ordered CdSn$_{0.5}$Ge$_{0.5}$O$_3$ in R3 (P = 16 GPa) was studied in DFT-PBE, where its volume equals 10.8 Å³ per atom.
Within PET-MAD-S 1.6 (machine-learned potential), Mo$_3$Nb$_2$HfN$_6$ in P3m1 (uniaxial strain ε = +3% along [1$\bar{1}$00]) is found to have a strain energy per atom of 9.973 meV atom⁻¹ and an applied uniaxial stress (σ > 0 for tension) of 9.804 GPa.
VAsBr in P3m1 (uniaxial strain ε = +2% along [1$\bar{1}$00]) was studied in PBE+D3(BJ), where its average strain perpendicular to the loading direction equals -0.364 %.
Within DFT (r2SCAN), Os in P63/mmc (+1.5% biaxial strain in the (0001) plane) is found to have a lowest optical phonon frequency at Γ (imaginary shown as negative) of 167.8 cm-1.
Within PBE+D3(BJ), silica in P1 is found to have a theoretical direct gap E$_g$,dir of 5.708 eV. In the lab, SiO2 (P42/mnm) shows an optical gap of 8.75 eV (single crystal, 290 K, optical absorption threshold).
Within SCAN, SbNbCl4I4 in Pmmm (remark: doubtful: the cells may differ in a second way, such as a distortion that only some of them made, so their differences needn't come from the stated change) is found to have a theoretical VBM–CBM gap of 0.00 eV.
Within DFT (r2SCAN), a free-standing 2D crystal of MoSeTe (remark: doubtful) is found to have a VBM depth below vacuum of 5.70 eV.
ordered Mg$_{0.6}$Zn$_{0.4}$O in Immm was studied in DFT-PBE, where its polycrystalline shear modulus in the Voigt-Reuss-Hill approximation equals 85.55 GPa and its Hill Young's modulus E$_H$ equals 216.8 GPa.
Within DFT-PBE, Fe3Co2Ni in P4/mmm is found to have an E$_{form}$ of -0.01 eV/atom.
Within SevenNet-l3i5 (machine-learned potential), CoMnB2 in Amm2 is found to have a volume of 7.9 Å³ per atom.
ordered Ga$_{0.125}$Al$_{0.875}$N in Pmm2 was studied in DFT-PBEsol (remark: doubtful), where its hole effective mass (harmonic mean over directions) equals 1.139 m_0.
Within GW (G0W0 from PBE), tetragonal potassium bifluoride is found to have a theoretical direct gap E$_g$,dir of 11.23 eV.
MgZnS2 in P-4m2 was studied in MACE-MPA-0 (machine-learned potential), where its volume equals 21.7 Å³ per atom.
rutile vanadium dioxide (uniaxial strain ε = +2% along [001]) was studied in DFT-PBEsol, where its magnetic moment per atom equals 0.33 μ_B/atom.
P2Pd in I4/mmm was studied in r2SCAN+rVV10 (remark: without LO-TO splitting), where its highest Γ-point phonon frequency equals 220 cm-1.
Zr6Co8Ni8Ga7 in Fm-3m was studied in DFT-PBE, where its E$_{form}$ equals -0.47 eV/atom.
Within rev-vdW-DF2, ordered PbS$_{0.5}$Se$_{0.5}$ in P4mm is found to have a volume of 28.0 Å³ per atom.
TiMg$_2$SiO$_6$ in R3 was studied in DFT-PBEsol, where its electron band mass equals 2.10 m_0.
MoW$_2$O$_9$ in Cmmm (uniaxial strain ε = -1.5% along [010]) was studied in PET-OMat-S (machine-learned potential), where its strain energy per atom equals 3.738 meV atom⁻¹ and its applied uniaxial stress (σ > 0 for tension) equals -5.111 GPa.
Within DFT-PBEsol, In2Al3P5 in Imm2 (-2% biaxial strain in the (100) plane) is found to have a longest P–neighbour distance in the first coordination sphere of 2.511 Å and a strain component in the direction normal to (100) of 1.480 %.
VNbAsP in Imm2 was studied in PET-OMat-S (machine-learned potential), where its volume equals 15.8 Å³ per atom.
Ta2NbTiN4 in P3m1 (+1% biaxial strain in the (0001) plane, other dimensions held) was studied in PET-OMat-S (machine-learned potential), where its strain energy per atom equals 4.822 meV atom⁻¹ and its average of the two in-plane principal stresses (tension taken as positive) equals 7.175 GPa.
Within DFT (r2SCAN), ordered Ba$_{0.5}$Sr$_{0.5}$HfO$_3$ in Imm2 (applied [100]–[010] shear of +2.25%) is found to have a strain energy per atom of 1.949 meV atom⁻¹ and a tangential stress of 2.125 GPa.
MnSrSb$_2$ in I$\bar{4}$m2 (P = 8 GPa) was studied in MACE-MPA-0 (machine-learned potential), where its volume equals 23.9 Å³ per atom.